trigonal Sc3Zn2Ga (space group P-3m1, trigonal), ε_biax = +1.6% in the (0001) plane, all other strains zero | PET-OMat-S (machine-learned potential) (remark: without LO-TO splitting) | highest-frequency Γ mode without LO–TO splitting: 225 1/cm
rhombohedral HgZn5S4Te2 (space group R3, rhombohedral), [11-20]–[0001] shear strain: +4.5% | PET-OMAD-S (machine-learned potential) (remark: without LO-TO splitting) | highest-frequency Γ mode without LO–TO splitting: 317 1/cm
cubic TiTaNb2 (space group F-43m, cubic) | PET-OMat-S (machine-learned potential) (remark: without LO-TO splitting) | highest-frequency Γ mode without LO–TO splitting: 202 1/cm
rhombohedral SrBa3S4 (space group R-3m, rhombohedral), lattice fixed to that of SrPb3S4 | DFT (r2SCAN) | static dielectric constant ε0: 10.3
tetragonal BaPtZn2Si (space group I4mm, tetragonal), lattice fixed to that of BaPtZn2Ge | hybrid DFT (HSE06) | DOS near EF (about ±0.2 eV): 0.329 states/eV per atom
orthorhombic Cd2Mg2S3Se (space group Pmm2, orthorhombic), at 2 GPa | DFT (r2SCAN) | lowest q = 0 optical phonon frequency ν_opt (minus sign if imaginary): 44.13 1/cm | average electronic part of the relative permittivity: 4.696 | polarization-averaged long-wavelength refractive index: 2.167
tetragonal CdHg4Te5 (space group I-4, tetragonal) | PET-OMAD-S (machine-learned potential) | average volume per atom: 34.6 Å³/atom
Na2LiTaS4 (space group P-42m), +1% uniaxial strain along [100] | DFT (r2SCAN) (remark: without LO-TO splitting) | highest-frequency Γ mode without LO–TO splitting: 443 1/cm
monoclinic NaSbTi2O6 (space group C2/m, monoclinic) | DFT-PBEsol | vt (polycrystal): 3.197 km/s | Debye characteristic temperature from elastic data: 433.5 K
trigonal SrPbCu2P2 (space group P-3m1, trigonal) | DFT-PBEsol | formation energy: -0.45 eV/atom
rhombohedral ScAuTe2 (space group R-3m, rhombohedral) | hybrid DFT (HSE06) | calculated minimum direct energy gap: 1.635 eV
tetragonal hafnium(IV) chloride (space group I-42m, tetragonal) | vdW-DF-cx | average volume per atom: 31.2 Å³/atom [lab value: HfCl4 (P2/c): volume 27.35 Å³/atom (diffraction)]
orthorhombic bismuth orthoniobate (space group Cmc21, orthorhombic) | hybrid DFT (HSE06) | lowest q = 0 optical phonon frequency ν_opt (minus sign if imaginary): -111.3 1/cm
MgAg2PbS4 (space group P-42m) | PET-OMAD-S (machine-learned potential) (remark: without LO-TO splitting) | highest-frequency Γ mode without LO–TO splitting: 336 1/cm
monoclinic Li4TiSnN4 (space group C2/m, monoclinic) | DFT-PBEsol (remark: doubtful: the cell and its end members may not have kept one structure) | Li2TiN2–Li2SnN2 mixing energy (P-3m1 endmembers as reference): 64.41 meV per atom
Pt5SiAs (space group P4/mmm), on the lattice of Ni5SiAs | hybrid DFT (HSE06) (remark: without LO-TO splitting) | highest-frequency Γ mode without LO–TO splitting: 458 1/cm
C49 hafnium disilicide, +1% (010) biaxial strain | DFT (r2SCAN) | first-shell Hf bond distance (max.): 2.947 Å | strain component in the direction normal to (010): -0.828 %
triclinic AgBi3S6 (space group P-1, triclinic), uniaxial strain ε = +1.6% along [010] | DFT (LDA) (remark: without LO-TO splitting) | highest-frequency Γ mode without LO–TO splitting: 339 1/cm
MgHg4S5 (space group R3m) | DFT (r2SCAN) | lowest q = 0 optical phonon frequency ν_opt (minus sign if imaginary): 18.68 1/cm
hexagonal LaFCl2 (space group P63/mmc, hexagonal) | PBEsol+D3 | lowest q = 0 optical phonon frequency ν_opt (minus sign if imaginary): 42.50 1/cm
tetragonal lead tungsten oxide (space group I41/a, tetragonal), lattice fixed to that of CaWO4 | hybrid DFT (HSE06) | calculated energy band gap: 3.65 eV [lab value: unstrained PbWO4 (I41/a): optical gap 4.3 eV (exciton peak from polarized reflectivity)]
tetragonal KNaLiVS4 (space group I-4, tetragonal) | DFT (LDA) | formation energy: -1.17 eV/atom
orthorhombic CsRbSe2 (space group Pmc21, orthorhombic) | DFT-PBEsol | average electron effective mass: 1.06 mₑ
trigonal HfMoSi2C4 (space group P3m1, trigonal) | HSE03 (remark: doubtful: the cell is unstable against strain in DFT) | single-crystal elastic constant C11: 337.2 GPa | single-crystal elastic constant C12: 147.9 GPa | single-crystal elastic constant C13: 114.9 GPa | single-crystal elastic constant C33: 423.5 GPa | single-crystal elastic constant C44: -110.6 GPa